Task: estimate the HSE06@PBE result for Li2ClBr (space group R-3m) (+2.25% shear strain between [1-100] and [0001]).
Answer: calculated VBM–CBM gap 6.10 eV

Task: estimate the HSE06@PBE result for rocksalt cesium chloride (space group Fm-3m, cubic) (-0.5% uniaxial strain along [111]).
Answer: calculated VBM–CBM gap 6.29 eV
As measured, unstrained CsCl (Pm-3m) has a band gap of 8.2 eV.

Q: What does r2SCAN+rVV10 give for ZrVF6 (space group I4/mmm, tetragonal)?
A: The calculated VBM–CBM gap is 1.74 eV.

Q: What does HSE03 give for Pb6SnSe7 (space group R-3, rhombohedral) (on the lattice of Pb6SnS7) (remark: doubtful: the step to a band edge, which was taken from another method's bands, may not hold here)?
A: The calculated VBM–CBM gap is 0.00 eV.

Q: What does LDA give for Al2Hf2O7 (space group C2/m, monoclinic)?
A: The calculated VBM–CBM gap is 3.56 eV.

Q: What does LDA give for Sr3Ti2NbO9 (space group P4/mmm)?
A: The calculated VBM–CBM gap is 0.00 eV.

Q: What does GW (G0W0@PBEsol) give for Ga3P2As (space group P3m1, trigonal)?
A: The calculated VBM–CBM gap is 1.76 eV.

Task: estimate the r2SCAN result for Li2AsPS6 (space group Cm, monoclinic) (+3% biaxial strain in the (100) plane, other dimensions held).
Answer: calculated VBM–CBM gap 1.81 eV

Q: What does r2SCAN give for Cu3AgN (space group Pm-3m, cubic)?
A: The calculated VBM–CBM gap is 0.00 eV.

Q: What does PBEsol give for WGeSi (space group I4mm, tetragonal) (at 3 GPa)?
A: The calculated VBM–CBM gap is 0.00 eV.

Task: estimate the GW (G0W0@PBE) result for In2AlSb3 (space group P3m1, trigonal).
Answer: calculated VBM–CBM gap 0.74 eV

Task: estimate the optB88-vdW result for Cd5S2Se2Te (space group I-4m2).
Answer: calculated VBM–CBM gap 0.41 eV

Q: What does PBE give for Pb2HfTiO6 (space group I4mm, tetragonal)?
A: The calculated VBM–CBM gap is 2.23 eV.

Q: What does PBE give for CuInSn2P4 (space group I-4)?
A: The calculated VBM–CBM gap is 0.27 eV.

Task: estimate the HSE06@PBE result for In2Ga3Al3N8 (space group Pm, monoclinic) (+1.12% shear strain between [001] and [010]).
Answer: calculated VBM–CBM gap 2.10 eV

Q: What does HSE06@PBE give for Ga2S3 (space group R-3c)?
A: The calculated VBM–CBM gap is 1.51 eV.
Measurements on Ga2S3 (monoclinic, Cc) find a band gap of 3.05 eV (single crystal, 300 K, thermoreflectance).

Task: estimate the HSE06@PBE result for Zr3Si3N8 (space group R3).
Answer: calculated VBM–CBM gap 3.86 eV

Task: estimate the vdW-DF-C09 result for HfZrN2 (space group P4/nmm, tetragonal).
Answer: calculated VBM–CBM gap 0.00 eV

Task: estimate the PBEsol result for Zr3TiO8 (space group I-42m, tetragonal) (on the lattice of HfZr3O8).
Answer: calculated VBM–CBM gap 3.32 eV

Task: estimate the WC result for PbTiO2S (space group P4mm, tetragonal).
Answer: calculated VBM–CBM gap 0.87 eV

Q: What does RPBE give for lithium niobate (space group Pna2_1, orthorhombic) (-1.2% biaxial strain in the (001) plane)?
A: The calculated VBM–CBM gap is 3.27 eV.
Experimentally, unstrained LiNbO3 (ferroelectric, R3c) has an optical gap of 3.78 eV (direct, optical absorption).

Task: estimate the HSE06@PBE result for Ge3Si3N8 (space group Cc, monoclinic) (+2% biaxial strain in the (100) plane, other dimensions held).
Answer: calculated VBM–CBM gap 4.20 eV

Q: What does PBEsol+D3(BJ) give for Si5C4Ge (space group Imm2)?
A: The calculated VBM–CBM gap is 0.00 eV.

Task: estimate the PBE+D3 result for 2H-tin disulfide.
Answer: calculated VBM–CBM gap 1.34 eV
As measured, it has a band gap of 2.1 eV (n-type).

Task: estimate the PBE0@PBE result for GaAl2N3 (space group P3m1) (+2% biaxial strain in the (0001) plane).
Answer: calculated VBM–CBM gap 4.58 eV
When GaAl2N3 (alloy, P63mc) is measured, the band gap is 4.87 eV (film, optical transmittance and reflectance).

Q: What does HSE06@PBE give for orthorhombic zinc silicon nitride (space group Pna2_1, orthorhombic)?
A: The calculated VBM–CBM gap is 4.96 eV.

Q: What does rev-vdW-DF2 give for BeAu2SiC2 (space group P-6m2, hexagonal)?
A: The calculated VBM–CBM gap is 0.00 eV.

Q: What does HSE06@PBE give for silica (space group P6_322, hexagonal)?
A: The calculated VBM–CBM gap is 7.25 eV.
As measured, SiO2 (phase not stated) has a band gap of 9.0 eV (300 K).

Task: estimate the HSE06@PBE result for GaAlSb2 (space group R3m, rhombohedral).
Answer: calculated VBM–CBM gap 0.62 eV

Task: estimate the PBE result for hexagonal lanthana (space group P-3m1, trigonal) (-1% uniaxial strain along [0001]).
Answer: calculated VBM–CBM gap 3.83 eV
Measurements on unstrained La2O3 (P-3m1) find a band gap of 5.5 eV (optical edge).

Task: estimate the PBEsol result for Sn7Ge3Si6 (space group Pm, monoclinic) (+3% biaxial strain in the (010) plane).
Answer: calculated VBM–CBM gap 0.00 eV

Q: What does HSE06@PBE give for Cd4SeTe3 (space group Pmm2, orthorhombic) (-3% biaxial strain in the (100) plane)?
A: The calculated VBM–CBM gap is 1.17 eV.